Computed values

[DFT (r2SCAN)] Ag2Au4Zn3 (space group C2/m, monoclinic): elastic modulus c46 = 16.0 GPa
[DFT (r2SCAN)] V2AlC (vanadium aluminium carbide) (space group R-3m, rhombohedral): d ln μ/d ln V of the magnetic moment μ = 2.91, hydrostatic bulk modulus = 174 GPa [experiment: V2AlC (P63/mmc): bulk modulus = 152 GPa (polycrystal, ultrasonic speeds of sound)]
[hybrid DFT (HSE06)] RbMnBi (space group P4/nmm, tetragonal): calculated Eg = 1.09 eV
[DFT (r2SCAN)] YScRuPt (space group P4mm, tetragonal) (remark: metallic, and in good metals electrons carry most of the heat): ratio of bulk modulus to shear modulus = 2.29, longitudinal wave speed cL = 4.73 km/s, shear-wave speed cs = 2.49 km/s, average speed of sound = 2.78 km/s, θ_Debye = 313 K, κph,min = 0.77 W/m·K
[r²SCAN+U+rVV10] CsLaMnCl6 (space group P312, trigonal): effective mass of holes in the a–b plane = 19 m0, m*h,∥c = 15 m0
[DFT (r2SCAN)] YAuGa (space group C2/m, monoclinic): g(EF) = 0.33 per eV per atom
[DFT (r2SCAN)] FePt5P (space group P4/mmm, tetragonal): Pt–P nearest-neighbor distance = 2.44 Å, Fe–Pt nearest-neighbor distance = 2.76 Å
[r²SCAN+rVV10] In2Se5 (space group I4/m, tetragonal): ratio of bulk modulus to shear modulus = 1.46, longitudinal wave speed cL = 3.14 km/s, shear-wave speed cs = 1.88 km/s, average speed of sound = 2.08 km/s, θ_Debye = 206 K, κph,min = 0.43 W/m·K
[r²SCAN+rVV10] LiBNH5 (lithium amidotrihydroborate) (space group Pbca, orthorhombic): elastic modulus c11 = 55.3 GPa, elastic modulus c12 = 4.1 GPa, elastic modulus c13 = 13.8 GPa, elastic modulus c22 = 42.0 GPa, elastic modulus c23 = 10.6 GPa, elastic modulus c33 = 35.8 GPa
[DFT (r2SCAN)] Ba2MgAg4Ge3 (space group P-4m2, tetragonal): resistivity × MFP, worst axis = 33.6 ×10⁻¹⁶ Ω m²
[DFT (r2SCAN)] ordered Mg0.75Cd0.125Zn0.125O (space group P4/mmm, tetragonal): incompressibility = 166 GPa
[DFT (r2SCAN)] LaIr2Al5 (space group Immm, orthorhombic): La 5d orbital occupancy per atom = 2.1, centre of gravity of the occupied La 5d states with respect to the Fermi energy = -2.40 eV, La 4f orbital occupancy per atom = 0.2, centre of gravity of the occupied La 4f states with respect to the Fermi energy = -1.54 eV, Ir 5d orbital occupancy per atom = 8.2, centre of gravity of the occupied Ir 5d states with respect to the Fermi energy = -3.25 eV